Calculated properties

crystal	space group	case	method	remark	result	experiment
aluminium tantalate (AlTaO4)	P-4m2, No. 115	-	PBE	doubtful	electron effective mass m* 0.83 mₑ	-
In2GaAlN4	Pm, No. 6	under uniaxial strain of +2% in the [010] direction, other dimensions fixed	GLLB-SC	-	calculated energy band gap 1.5 eV	-
barium aluminum tantalate (Ba2AlTaO6)	P4/mmm, No. 123	-	PBEsol	-	volume per atom 13 Å^3/atom	-
HfVSiGe	Pmm2	+2.4% biaxial strain in the (001) plane	r2SCAN	-	electronic DOS in a window of about ±0.2 eV centered on the Fermi energy 0.452 states/eV per atom	-
AlSc3O6	R3	-	revPBE	-	calculated energy band gap 4.4 eV	-
CaZn2P2	P-3m1	-	HSE06@PBE	-	calculated lowest direct band-gap energy E_dir 1.921 eV	-
hexagonal Laves phase YOs2	-	(0001)-plane biaxial strain: -4.5%	TPSS	-	electronic DOS in a window of about ±0.4 eV centered on the Fermi energy 0.695 states/eV per atom	-
Zn7S5Se2	R3m, No. 160	-	PBEsol	-	electron effective mass m* 0.14 mₑ	-
aluminium antimonide (AlSb)	-	(001)-plane biaxial strain: -3.6%	PET-MAD-S 1.6+D3(BJ) (machine-learned potential)	-	volume per atom 28 Å^3/atom	unstrained AlSb (F-43m): volume 28.86 Å³/atom (diffraction)
ordered WS1.5Te0.5	P3m1, No. 156	under uniaxial strain of -1.2% in the [1-100] direction	HSE06	-	calculated energy band gap 1.0 eV	-
Tl2Y2S3O	Pm, No. 6	-	MS2	-	harmonic mean of the directional hole effective masses 0.449 mₑ	-
CsRbPtI6	F-43m, No. 216	(111)-plane biaxial strain: -2.4%	HSE06@PBE	-	calculated lowest direct band-gap energy E_dir 1.125 eV	-